compound	symmetry	system	method	remark	result	observed
SiGe₄C₃	I4̄2m, no. 121	-	rSCAN	-	volume 14.1 Å^3/atom	-
Ca2BiI	P4/mmm	-	TM	-	average DOS within approximately ±0.2 eV of the Fermi level 0.108 states/eV per atom	-
Mn-Cu-Ga compound MnCu₂Ga	F4̄3m, no. 216	-	RPA@PBEsol	doubtful: it includes the strain energy of another functional's geometry	energy difference ΔE with respect to the Fm3̄m phase 33.81 meV atom⁻¹	-
HgMgSeTe	Pmn2₁, no. 31	-	r2SCAN meta-GGA	-	speed of sound (shear waves, polycrystal) 1.613 km s⁻¹; Θ_D (elastic) 172.2 K	-
Cs₂MoI₃Br₃	P3̄m1, no. 164	(0001) biaxial strain, ε = +1%	PET-OMat-S (machine-learned potential)	-	strain energy 0.591 meV atom⁻¹; average in-plane stress (σ_xx + σ_yy)/2 (tensile > 0) 0.213 GPa	-
NaLa₂TaO₆ (sodium lanthanum tantalum oxide)	P2₁/c, no. 14	applied [010]–[001] shear of +1.5%	GGA-PBEsol	-	strain energy 0.618 meV atom⁻¹; stress in shear 0.972 GPa	-
Ag6AsPS8	Pm	on the lattice of Ag6AsPSe8	HSE06 hybrid DFT	-	calculated direct band gap 1.643 eV	-
Sc₂TiAs₃ (scandium titanium arsenide)	P3̄m1, no. 164	-	MACE-MPA-0 (machine-learned potential)	-	lowest zone-centre optic mode frequency (negative when imaginary) 117.8 cm⁻¹	-
K₂PdH₃Cl	Amm2, no. 38	-	PBEsol+DMFT	-	long-time d-shell moment in the paramagnet (maximum over sites) 0.013 μB; max. d-shell μ_inst 0.671 μB	-
antiperovskite Ba3SnO	Pm-3m	+1.2% biaxial strain in the (110) plane	PBE0-1/3	-	volume 33.3 Å^3/atom	unstrained Ba3SnO (Pm-3m): volume = 32.34 Å³/atom (diffraction)
TiCoRhSi (titanium cobalt rhodium silicide)	Cmmm, no. 65	(001) biaxial strain, ε = +1%	r2SCAN meta-GGA	-	calculated energy band gap 0.00 eV	-
Sr2CaRuO6	I4/m	-	DFT-LDA	-	average DOS within approximately ±0.2 eV of the Fermi level 0.508 states/eV per atom; spin polarization near the Fermi level 51.58 %; largest on-site spin moment 0.867 μB	-